Simulation summary

Formula; Symmetry; Case; experiment; Method; Result
rock salt NaBr; Fm-3m, #225; -; melting point 1020 K (CRC Handbook value); r²SCAN; m.p. 952.5 K
SnPtS4 (tin platinum sulfide); -; atomically thin sheet, +2% biaxial strain in its plane; -; GGA-PBEsol; calculated bandgap 1.27 eV